- aluminium nitride (AlN) (F-43m): BEEF-vdW (remark: without LO-TO splitting) highest zone-center phonon frequency 639 cm⁻¹ [observed: AlN (F-43m): highest zone-centre phonon = 646 cm⁻¹ (film, infrared spectroscopic ellipsometry)]
- cubic Hf3N4 (I-43d): HSE06 calculated least direct gap 1.95 eV [observed: band gap = 1.8 eV (cubic (c-Hf3N4))]
- delafossite silver indium oxide (R-3m): vdW-DF3-opt2 formation energy -1.17 eV per atom
- tungsten(VI) oxytetrafluoride (WOF4) (P-1): r2SCAN+rVV10 volume 13.5 Å³ per atom [observed: WOF4 (C2/m): volume = 14.86 Å³/atom (diffraction)]
- farringtonite (magnesium orthophosphate): PBE volume 12.7 Å³ per atom [observed: volume = 12.24 Å³/atom (296 K, diffraction)]
- tetragonal barium tungsten oxide: HSE06 lattice constant a 5.655 Å, lattice constant c 12.734 Å [observed: a = 5.629, c = 12.728 Å (polycrystal, 97% dense, X-ray diffraction at room temperature)]
- Fe2P-type Pt2Ge: PBE0 volume 15.3 Å³ per atom
- palladium ditelluride (PdTe2) (P-3m1): revPBE+D3 lattice constant a 4.023 Å, lattice constant c 4.969 Å [observed: a = 4.037, c = 5.132 Å (CdI2 type, 300 K, powder XRD refinement)]
- chromic sulphate (Cr2(SO4)3) (R-3): optB86b-vdW (remark: in its own antiferromagnetic order) net magnetic moment 0.00 μB per atom
- cesium sulphate (Cs2SO4) (Pnma): PBE (remark: the highest polar mode's) TO phonon at Γ 1075 cm⁻¹
- P2Se5 (P21/c): r2SCAN0 volume 29.6 Å³ per atom [observed: volume = 26.97 Å³/atom (295 K, diffraction)]
- EuIrGe3 (I4mm): PBE0 net magnetic moment 1.39 μB per atom [observed: saturation moment per atom = 1.4 μB (single crystal, in a saturating field, high-field magnetization)]
- rutile-type manganous fluoride: HSE06+D3 (remark: D3 may have made this false) spin moment of Mn 4.25 μB [observed: ordered moment = 5 μB (rutile, for Mn)]
- Fe4O5 (Cmcm): rev-vdW-DF2 net magnetic moment 0.46 μB per atom
- LiCu3TiS4 (P-43m): rev-vdW-DF2 calculated least direct gap 1.94 eV
- alpha-manganese monoarsenide: revTPSS net magnetic moment 1.43 μB per atom [observed: saturation moment per atom = 1.7 μB (hexagonal NiAs-type, single crystal, 0 K, magnetization)]